- B1 ZrN, +3% (110) biaxial strain: SevenNet-l3i5 (machine-learned potential) (remark: without LO-TO splitting) highest optical phonon frequency at Γ 430 1/cm
- ordered As2S1.5Te1.5 in P2/m: PBE+D3(BJ) (remark: without LO-TO splitting) highest optical phonon frequency at Γ 280 1/cm
- ordered Hg0.5Zn0.5Se in P63mc: Stillinger-Weber (force field) (remark: without LO-TO splitting) highest optical phonon frequency at Γ 317 1/cm
- ordered CdSe0.5S0.5 in P-4m2, +0.75% (001) biaxial strain: PBEsol (remark: without LO-TO splitting) highest optical phonon frequency at Γ 251 1/cm
- sinoite (Si2N2O): PBE (remark: without LO-TO splitting) highest optical phonon frequency at Γ 1041 1/cm
- fluorite CeO2: PBEsol (remark: without LO-TO splitting) highest optical phonon frequency at Γ 433 1/cm [expt.: highest zone-centre phonon = 465 cm⁻¹ (fluorite)]
- SnGe in Pmma: PBE+D3(BJ) (remark: without LO-TO splitting) highest optical phonon frequency at Γ 225 1/cm
- ordered GaAs0.5Sb0.5 in P3m1, at the lattice parameters of In2AsSb: PBEsol (remark: without LO-TO splitting) highest optical phonon frequency at Γ 189 1/cm
- CoPtCu in P3m1: EAM (force field) (remark: without LO-TO splitting) highest optical phonon frequency at Γ 262 1/cm
- CaH2O2, free-standing 2D crystal, -3% in-plane biaxial strain: r2SCAN (remark: without LO-TO splitting) highest optical phonon frequency at Γ 3897 1/cm
- zinc-blende SiC, +1.5% (001) biaxial strain: MACE-MPA-0 (machine-learned potential) (remark: without LO-TO splitting) highest optical phonon frequency at Γ 731 1/cm [expt.: unstrained SiC (3C (zinc blende), F-43m): highest zone-centre phonon = 797.5 cm⁻¹ (292 K, FTIR reflectance)]
- tetragonal PbTiO3 in P4mm, +1.2% uniaxial strain along [100]: PBE (remark: without LO-TO splitting) highest optical phonon frequency at Γ 748 1/cm [expt.: unstrained PbTiO3 (tetragonal perovskite, P4mm): highest zone-centre phonon = 626.8 cm⁻¹ (ceramic, 300 K, unpolarised Raman)]
- zinc-blende InP in F-43m, +1% biaxial strain in the (001) plane: GFN1-xTB (tight binding) (remark: without LO-TO splitting) highest optical phonon frequency at Γ 329 1/cm [expt.: unstrained InP (zinc blende, F-43m): highest zone-centre phonon = 302 cm⁻¹ (confocal micro-Raman)]
- Sn3PtS8 in R-3m: PET-MAD-S 1.6 (machine-learned potential) (remark: without LO-TO splitting) highest optical phonon frequency at Γ 329 1/cm
- SrMg in Pm-3m: PBEsol+D3(BJ) (remark: without LO-TO splitting) highest optical phonon frequency at Γ 185 1/cm
- In2BP2As in P3m1: MACE-MPA-0 (machine-learned potential) (remark: without LO-TO splitting) highest optical phonon frequency at Γ 612 1/cm